DFT results

With MACE-MPA-0 (machine-learned potential), we obtain for Ag₂AuIrLu₄ [R3̄m] (under uniaxial strain of -1.2% in the [0001] direction) an atomic volume of 21.2 Å³ per atom. With CHGNet 0.3.0 (machine-learned potential), we obtain for defect chalcopyrite CdIn2Te4 [I-4] an atomic volume of 39.1 Å³ per atom. In experiments on it, the volume is 34.10 Å³/atom (diffraction). With DFT-PBE, we obtain for Ge-IV an atomic volume of 22.0 Å³ per atom. Experiment gives Ge (Fd-3m) a volume of 22.64 Å³/atom (298 K, diffraction). Calculations on CoCu₂ [I4/mmm] with DFT (LDA) yield an atomic volume of 10.6 Å³ per atom. With DFT-PBEsol, we obtain for Cs2HgGeCl6 [Amm2] (+1.5% uniaxial strain along [001]) an atomic volume of 29.5 Å³ per atom. With DFT-r2SCAN, we obtain for Cd₄S₃SnTe₂ [I4mm] (under 0.5 GPa) an atomic volume of 24.4 Å³ per atom. Calculations on AlGa₃InP₅ [R3m] with PET-OMat-S (machine-learned potential) yield an atomic volume of 21.9 Å³ per atom. Calculations on AsBrCdHg [R3m] with DFT-PBEsol yield an atomic volume of 30.8 Å³ per atom. Calculations on PbGeCS [P3m1] (-1.5% biaxial strain in the (0001) plane) with PBE+D3(BJ) yield an atomic volume of 19.6 Å³ per atom. With EAM (force field), we obtain for L12 AuCu₃ [Pm3̄m] (under 16 GPa) an atomic volume of 12.3 Å³ per atom. In the lab, AuCu3 (Pm-3m) at ambient pressure shows a volume of 13.08 Å³/atom (diffraction). With DFT-r2SCAN, we obtain for C15 ZrV2 [Fd-3m] (-2.4% biaxial strain in the (001) plane) an atomic volume of 16.4 Å³ per atom. In experiments on unstrained ZrV2 (Fd-3m), the volume is 17.23 Å³/atom (diffraction). With PET-MAD-S 1.6 (machine-learned potential), we obtain for AlCsO₂ [Fd3̄m] an atomic volume of 16.7 Å³ per atom. Experimentally, it has a volume of 16.60 Å³/atom (diffraction). With SCAN, we obtain for KSr2AsBr2 [P-6m2] an atomic volume of 34.0 Å³ per atom. Calculations on GaO₈Si₂V [I4̄m2] with SevenNet-l3i5 (machine-learned potential) yield an atomic volume of 9.8 Å³ per atom. With DFT-PBEsol, we obtain for BaCaO₈W₂ [I4̄] an atomic volume of 14.7 Å³ per atom. With MACE-MPA-0 (machine-learned potential), we obtain for Ag₂CuIn [P3m1] an atomic volume of 18.3 Å³ per atom.